Computed values

AlN (aluminum nitride) (Fm-3m, #225) (-2% (111) biaxial strain) was studied in GGA-PBEsol, where its a-axis length equals 3.996 Å, its mass density equals 4.269 g cm⁻³, its average nearest-neighbor distance equals 1.998 Å, its shortest bond length from Al to its first coordination sphere equals 1.998 Å, its largest Al–ligand distance in the first coordination shell equals 1.998 Å and its strain component in the direction normal to (111) equals 0.335 %. As measured, unstrained AlN (Fm-3m) has a = 4.045 Å (powder). As measured, unstrained AlN (hexagonal, P63mc) has a density of 3.26 g/cm³ (theoretical).
Ta3Nb2Ru5 (P4/mmm, #123) was studied in GGA-PBEsol, where its formation energy per atom equals -0.25 eV per atom.
Ge5SSe2Te2 (Cm, #8) was studied in GGA-PBEsol, where its effective mass of electrons equals 0.12 m_e.
LuIn3 (Pm-3m, #221) was studied in MS2 (remark: doubtful), where its ⟨v_F⟩ equals 7.095 10⁵ m/s.